First-principles data

* Ti3C2Si MAX phase, neutral antisite C on the Si sublattice (C_{Si}), cell size N_atoms = 48: DFT (PBEsol) DOS within ~0.4 eV of E_F 0.316 states/eV per atom
* AlBP2 (C2/m): DFT (PBE) heat of formation -0.22 eV/atom
* Na7LiSe4 (P-43m): r²SCAN+D3(BJ) static relative permittivity 7.0
* tantalum tetratelluride (P4/mcc): DFT (PBEsol) calculated density 7.986 g/cm3, average nearest-neighbor distance ⟨d_NN⟩ 2.866 Å, lattice parameter a 6.509 Å, lattice parameter c 6.786 Å, average distance between Ta and its 8 nearest neighbours 2.866 Å; vs measured: a = 6.51, c = 6.81 Å (powder X-ray diffraction)
* zinc-blende mercury selenide (110), slab thickness = 4.4 Å: RPBE electron affinity (EA) 3.87 eV
* Nb2AsP (Imm2), Te atom occupying a P lattice site (Te_{P}), 1 of 9 replaced: r²SCAN+SOC (remark: doubtful: the average over energy may be far from the value at the Fermi level itself, and can even change the other way) DOS within ~0.4 eV of E_F 0.259 states/eV per atom
* TiCuAl (P3m1), (11-20) surface, 6.9 Å film: DFT (PBE) work function Φ 3.72 eV
* rock-salt HfN (Fm-3m), (110) surface, 11.3 Å film: DFT (PBEsol) calculated electronic band gap 0.00 eV; vs measured: bulk HfN (Fm-3m): band gap = 0 eV (a metal, no gap)
* Cd2AsBr (R3m), nanosheet, layer number N = 1: LAK (remark: doubtful) electron affinity (EA) 4.21 eV
* orthorhombic nickel germanide (010), slab thickness = 3.4 Å: DFT (PBEsol) average nearest-neighbor distance ⟨d_NN⟩ 2.349 Å, slab thickness between the outermost nuclei 2.595 Å, shortest interatomic contact 2.349 Å
* Pt4SeS7 (P3m1), nanosheet, N = 3 layers: DFT (r2SCAN) calculated electronic band gap 0.62 eV
* FeNi2 (P2/m): PET-OMat-S (machine-learned potential) G_VRH 84.68 GPa, aggregate Young's modulus Y (VRH) 217.1 GPa, ν_H 0.282, aggregate compressional wave velocity V_P 5.677 km s⁻¹, S-wave velocity of the polycrystalline material 3.128 km s⁻¹, Debye temperature from elastic wave velocities 465.6 K
* sulphohalite (Na6S2O8FCl), neutral S vacancy (V_{S}), cell size N_atoms = 36: DFT (PBEsol) net spin magnetic moment per cell 6 μ_B, maximum spin magnetic moment on a single atom 1.331 μ_B
* Na2CdPb (F-43m), neutral Cd-on-Pb antisite, 32-atom cell, from the pure elements: PET-OMat-S (machine-learned potential) energy of formation 0.09 eV
* Cd5ZnSe3Te3 (Cm), neutral Se vacancy (V_{Se}) (site 2 of 3), 36-atom supercell, referenced to the pure elements: DFT (LDA) energy of formation 2.57 eV
* hafnium disulfide, neutral Hf vacancy (V_{Hf}) in a sheet, cell size N_atoms = 36: DFT (PBEsol) work function Φ 6.49 eV
* Al5B2P7 (Cm): DFT (r2SCAN) lattice parameter a 6.417 Å, b 25.76 Å, lattice parameter c 3.649 Å
* CsB3C5 (Amm2), neutral B vacancy (V_{B}) (next to 2 B and 1 C), 36-atom supercell, referenced to the pure elements: DFT (PBEsol) energy of formation 2.22 eV
* SrTiGeO5 (P21/c), neutral Sr vacancy (V_{Sr}), cell size N_atoms = 32: DFT (PBEsol) average outward displacement of the defect's nearest neighbors 0.049 Å, maximum host-atom displacement Δr_max 0.324 Å
* Pt3SSe5 (P31m), nanosheet, N = 3 layers: hybrid DFT (HSE06) calculated electronic band gap 0.32 eV
* Cd3ZnTe2Se2 (Amm2): Stillinger-Weber (force field) G_VRH 25.24 GPa, aggregate Young's modulus Y (VRH) 65.16 GPa, highest phonon frequency at q = 0 for the cell used in the calculation 291.3 1/cm, ΔH_mix relative to Cd3ZnTe4 (Amm2) and Cd3ZnSe4 (Amm2) 15.17 meV atom⁻¹, ν_H 0.291, aggregate compressional wave velocity V_P 3.848 km s⁻¹
* Ni3Al4 (C2/m): rev-vdW-DF2 DOS within ~0.2 eV of E_F 0.493 states/eV per atom
* In4Se3S (P3m1): HSE03 calculated width of the largest electronic gap close to E_F 0.978 eV, calculated energy separation between the highest filled and lowest empty states 0.978 eV
* HfTi5N6 (P-1): DFT (PBEsol) DOS within ~0.4 eV of E_F 0.403 states/eV per atom
* KCoO2 (I-4): PBE+U maximum spin magnetic moment on a single atom 2.811 μ_B
* SnGe2Si3N8 (Pm), C atom occupying a N lattice site (C_{N}) (site 2 of 8), dopant: C, 6.25%: HSE06@PBE calculated energy separation between the highest filled and lowest empty states 2.032 eV, net spin magnetic moment per cell 1 μ_B, maximum spin magnetic moment on a single atom 0.233 μ_B
* Bi3Sb3Se4Te5, nanosheet: optB86b-vdW (remark: doubtful) VBM depth below vacuum 5.25 eV
* Ti2MoWS8 (Pm): r²SCAN+rVV10 DOS within ~0.4 eV of E_F 0.279 states/eV per atom
* Ga4AlP2As3 (R3m), (11-20) surface, 7.8 Å film: AM05 electron affinity (EA) 4.08 eV
* Hf4C3N (R-3m), O atom occupying a C lattice site (O_{C}) (site 2 of 2), 1 of 12 replaced: DFT (PBE) DOS within ~0.4 eV of E_F 0.192 states/eV per atom
* NbWMoSi6 (100) (Fmm2), slab thickness = 6.8 Å: DFT (PBEsol) surface formation energy 2.40 J/m2
* WMoSi4 (Cmmm), neutral W vacancy (V_{W}), 48-atom supercell, referenced to the pure elements: PET-OMat-S (machine-learned potential) energy of formation 3.60 eV